Simulation summary

r²SCAN+D3(BJ)-ATM run on (1 0 0)-oriented orthorhombic In3AsSSe2 surface in Pmn2_1, No. 31, thickness t = 8.2 Å finished: ionization potential = 5.80 eV
MACE-MPA-0 (machine-learned potential) run on TiAl in I41/amd, neutral Ti-on-Al antisite, 36-atom cell, Ti-rich finished: defect formation energy = 0.01 eV
vdW-DF-cx run on monoclinic ferrous tantalate in C2/m, No. 12, neutral missing tantalum atom (V_{Ta}), 36-site supercell finished: net spin moment of the cell = 19 μB, largest spin moment on one atom = 4.009 μB
r2SCAN run on MgCd3O4 in Cmmm finished: energy of formation = -1.62 eV per atom
PBEsol run on (0 1 0)-oriented monoclinic calcium monoaluminate surface in P2_1/m, No. 11, thickness t = 9.4 Å finished: calculated band gap = 4.03 eV
HSE06 run on (1 1 0)-oriented orthorhombic W2TaHfSi2 surface in Fmm2, No. 42, thickness t = 4.4 Å (remark: doubtful: it includes the strain energy of another functional's geometry) finished: surface energy = 2.27 J/m²
revTPSS run on (11-20)-oriented rhombohedral HgNa4P2 surface in R-3m, No. 166, thickness t = 9.9 Å (remark: doubtful: it includes the strain energy of another functional's geometry) finished: surface energy = 0.39 J/m²
PBEsol run on CaSnO3 in R-3, P substituting for Sn, 1 in 8 finished: calculated widest gap near the Fermi level = 2.755 eV, calculated gap between filled and empty levels = 0.000 eV [measured: undoped CaSnO3 (R-3): band gap = 4.4 eV (powder, optical absorption)]
HSE06 run on rhombohedral Bi2SbTe in R-3m, No. 166 finished: density of states within about 0.2 eV of the Fermi level = 0.585 states/eV per atom, mean Fermi velocity = 10.90 10⁵ m/s
PBEsol run on hexagonal NiZrSi in P6_3mc, No. 186 finished: bulk modulus = 168 GPa
MACE-MPA-0 (machine-learned potential) run on Np4AsP3 in Im-3m finished: bulk modulus = 120 GPa
PBEsol run on cubic SnPtHf6 in Pm-3, No. 200, neutral missing platinum atom (V_{Pt}), 32-atom supercell, elemental reference states finished: defect formation energy = 5.20 eV